According to PET-MAD-S 1.6 (machine-learned potential), orthorhombic In₃AlP₄ in Amm2, #38 (uniaxial strain ∥ [010]: +2%) has an elastic strain energy of 2.635 meV/atom and a σ (uniaxial, tension positive) of 1.742 GPa.

At the optB88-vdW level, tetragonal As₄PI in P4mm, #99 shows a mean atomic volume of 24.9 Å3/atom.

According to PBE+D3(BJ), an atomically thin sheet of BiSbTe₃ has a valence band maximum below the vacuum level of 5.13 eV.

According to GGA-PBE, monoclinic MgCoO₂ in Cm, #8 has an a of 5.655 Å, a lattice parameter b of 3.274 Å, a cell length c of 5.155 Å, a density of 4.009 g/cm³, an average nearest-neighbor distance of 1.957 Å and an interaxial angle β in the conventional cell of 90.13 deg.

At the GGA-PBEsol level, tetragonal ZnSn₂CuO₄ in P4mm, #99 (remark: doubtful: it includes the strain energy of another functional's geometry) shows an enthalpy of formation of -1.04 eV/atom.

According to LDA, rhombohedral CdSnBr₆ in R3, #146 has an electron band mass of 0.41 m₀.

According to HSE06+D3(BJ), delafossite LaCuO2 in R-3m (+1.5% biaxial strain in the (0001) plane, other dimensions held) has a theoretical bandgap energy of 3.89 eV.

According to r²SCAN, defect chalcopyrite ZnGa₂S₄ ((001) biaxial strain, ε = -1%) has a mean atomic volume of 20.7 Å3/atom.

At the GGA-PBEsol level, orthorhombic PtNi₂GeSi₂ in Pmm2, #25 (at p = 8 GPa) shows a DOS within ~0.4 eV of EF of 0.258 states/eV per atom.

At the PET-OMat-S (machine-learned potential) level, monoclinic GaAl₃N₄ in Cm, #8 (atomic ordering with Cm symmetry) shows a mean atomic volume of 10.9 Å3/atom.

At the GGA-PBEsol level, tetragonal Sr₂AlBiO₆ in P4/mmm, #123 shows a density of 6.532 g/cm³, an average nearest-neighbor distance of 2.108 Å, an a of 4.023 Å, a cell length c of 7.965 Å and an average nearest-neighbor distance at the 6-coordinate Al site of 1.982 Å.

At the r2SCAN+rVV10 level, monoclinic FeO₄ in C2/c, #15 (remark: doubtful) shows a hole conductivity effective mass (directional harmonic mean) of 2.767 m₀.

According to MACE-MPA-0+D3(BJ) (machine-learned potential), rhombohedral PbSiAs₂ in R3m, #160 ((0001) biaxial strain, ε = +1.5%) has a mean atomic volume of 27.8 Å3/atom.

According to GGA-PBEsol, cubic NiCo₂Se₄ in Fd3̄m, #227 has a mean atomic volume of 16.4 Å3/atom.

At the r²SCAN level, tetragonal CoCuAl₄ in P4/mmm, #123 shows an enthalpy of formation of -0.20 eV/atom.

At the r²SCAN level, L10 FeNi in P4/mmm, #123 shows a DOS within ~0.2 eV of EF of 0.603 states/eV per atom, a mean carrier speed at the Fermi energy of 5.307 10⁵ m/s, a degree of spin polarisation around EF of -56.32 %, an arithmetic mean of the Voigt and Reuss shear moduli of 78.54 GPa, a Young's modulus (Voigt–Reuss–Hill average) of 207.4 GPa and a c11 of 346.2 GPa.

At the GGA-PBE level, cubic Co₃RhAl₄ in Im3̄m, #229 (fixed Ru₃RhAl₄ cell) shows a net magnetic moment μ of 0.00 μB/atom.

According to LDA, 2H-WS₂ in P6₃/mmc, #194 has a mean atomic volume of 17.1 Å3/atom. Experiment gives it a volume of 17.68 Å³/atom (diffraction).

At the LDA level, CoPtSi2 in Pm shows a mean atomic volume of 12.9 Å3/atom.

At the revPBE+D3(BJ) level, cubic RbPbBr3 in Pm-3m shows a bulk modulus B of 21 GPa.

According to r²SCAN, cubic perovskite AgTaO₃ ((001) biaxial strain, ε = -1%) has an electron band mass of 0.35 m₀.

At the MS2 level, cubic perovskite PbSnO₃ (structure relaxed from Pmmm at 4 GPa) shows a theoretical lowest direct bandgap of 3.042 eV. In experiments on PbSnO3 (Fd-3m) at ambient pressure, the band gap is 2.8 eV (powder, UV-vis diffuse reflectance).

At the GGA-PBEsol level, tetragonal Hf₂GeSiO₈ in I4̄, #82 (remark: doubtful) shows a cell length c of 10.45 Å.

At the revPBE level, hexagonal WBiI in P6̄m2, #187 (at p = 4 GPa) shows a DOS within ~0.2 eV of EF of 0.867 states/eV per atom.